Simulation summary

YbRuO3 [Pnma, no. 62] was studied in DFT (PBEsol), where its volume per atom equals 11 Å³ per atom.
Within r2SCAN meta-GGA, Rb2PdSSe [Imm2, no. 44] is found to have a volume per atom of 28 Å³ per atom.
Hg3Pb2S2Te3 [Cm, no. 8] was studied in DFT (PBEsol), where its volume per atom equals 32 Å³ per atom.
Within r2SCAN meta-GGA, MoGaOF2 [P4/mmm, no. 123] is found to have a volume per atom of 14 Å³ per atom.
Within HSE06+D3, carbon dioxide [P4_2/mnm, no. 136] (at 1 GPa) is found to have a volume per atom of 14 Å³ per atom. Experiment gives CO2 (Pa-3) at ambient pressure a volume of 14.82 Å³/atom (150 K, diffraction).
B20 RuGe [P2_13, no. 198] was studied in PET-OMat-S (machine-learned potential), where its volume per atom equals 15 Å³ per atom.
Within optB88-vdW, YHf3N4 [P63/mmc] is found to have a volume per atom of 12 Å³ per atom.
Within SCAN, KCdCO3H [P-6m2, no. 187] is found to have a volume per atom of 13 Å³ per atom.
BeNi2Si [P4/mmm] was studied in vdW-DF2, where its volume per atom equals 11 Å³ per atom.
Within r2SCAN meta-GGA, Sr2UPbO6 [Fm-3m] is found to have a volume per atom of 17 Å³ per atom.
SbAs3Se2Te4 [Pm, no. 6] was studied in BEEF-vdW, where its volume per atom equals 30 Å³ per atom.
Within r2SCAN meta-GGA, CuAgBi2O4 [P1, no. 1] is found to have a volume per atom of 19 Å³ per atom.